Relaxed structures from a DFT study of anatase TiO2 (I41/amd) with Hf on 3.12% of the Ti sites (9.1×10²⁰ cm⁻³); periodic array of neutral dopants, at the undoped r2SCAN lattice

They can include metastable forms, forms that only their symmetry keeps from distorting, and reference structures, such as a clean host or a free molecule. Many lattices were held, and may come from another functional.

A doped cell (1 Hf, 64 O and 31 Ti atoms), relaxed in r2SCAN on the undoped crystal's lattice:
96
Lattice="-7.5551 -7.5551 0 7.5551 -7.5551 0 0 -7.5551 9.58" pbc="T T T"
O 3.777 -10.455 0.737
O 3.777 -6.542 0.737
O 0.006 -14.165 0.793
O -3.779 -10.376 0.782
O -0.007 -10.387 0.793
O -3.778 -6.621 0.782
O -0.007 -6.61 0.794
O 0.006 -2.832 0.793
Ti 0 -12.276 1.2
Ti -3.777 -12.244 1.187
Ti -7.524 -8.499 1.211
Ti -3.778 -8.499 1.199
Ti -0.032 -8.498 1.212
Hf 3.777 -8.498 1.201
Ti -3.777 -4.753 1.187
Ti 0 -4.721 1.2
O -1.889 -12.267 1.606
O 1.888 -12.285 1.606
O -5.656 -8.498 1.617
O -1.9 -8.498 1.616
O -1.889 -4.729 1.606
O 1.888 -4.712 1.606
O 1.821 -8.498 1.663
O 5.734 -8.498 1.664
O 0.03 -16.055 3.222
O -3.778 -12.288 3.179
O -0.001 -12.276 3.187
O 3.777 -12.264 3.179
O -3.778 -8.499 3.19
O -0.031 -8.499 3.221
O 0 -4.721 3.187
O 3.777 -8.498 3.285
Ti -1.863 -16.054 3.641
Ti 1.899 -16.055 3.617
Ti -1.89 -12.279 3.591
Ti 1.889 -12.274 3.592
Ti 5.665 -12.275 3.592
Ti -1.9 -8.499 3.616
Ti 1.862 -8.499 3.64
Ti 1.889 -4.724 3.591
O -1.874 -14.163 4.01
O 1.898 -14.159 4.005
O -5.657 -10.394 4.005
O -1.898 -10.394 4.004
O 1.874 -10.39 4.009
O 5.681 -10.391 4.01
O -1.898 -6.605 4.004
O 1.874 -6.607 4.009
O -1.862 -16.054 5.606
O 1.9 -16.054 5.592
O -5.67 -12.279 5.585
O -1.885 -12.28 5.584
O 1.885 -12.273 5.584
O 5.671 -12.274 5.584
O -1.899 -8.499 5.591
O 1.863 -8.498 5.606
Ti -1.882 -17.949 5.995
Ti -5.672 -14.158 5.996
Ti -1.882 -14.159 5.996
Ti 1.883 -14.158 5.985
Ti -5.672 -10.394 5.985
Ti -1.882 -10.394 5.985
Ti 1.883 -10.393 5.996
Ti -1.882 -6.604 5.985
O 0.004 -17.948 6.395
O -3.777 -14.177 6.389
O 0.003 -14.161 6.395
O 3.778 -14.14 6.375
O -3.777 -10.414 6.376
O -0.003 -10.393 6.394
O 3.778 -10.377 6.387
O -0.002 -6.607 6.395
O 1.886 -17.957 7.971
O -1.882 -17.934 7.975
O -5.672 -14.173 7.975
O -1.881 -14.174 7.975
O 1.886 -14.151 7.97
O 5.67 -14.151 7.969
O -1.884 -10.402 7.97
O 1.883 -10.38 7.974
Ti 3.777 -14.139 8.34
Ti -3.778 -10.412 8.341
Ti -0.003 -21.721 8.389
Ti 0.002 -17.942 8.389
Ti -3.778 -14.175 8.363
Ti 0.002 -14.166 8.389
Ti -0.003 -10.387 8.389
Ti 3.777 -10.377 8.363
O 3.778 -16.054 8.697
O -0.001 -19.832 8.794
O -3.778 -16.054 8.786
O 0.011 -16.054 8.799
O -3.777 -12.307 8.757
O 0.001 -12.276 8.794
O 3.778 -12.247 8.757
O -0.01 -8.499 8.799
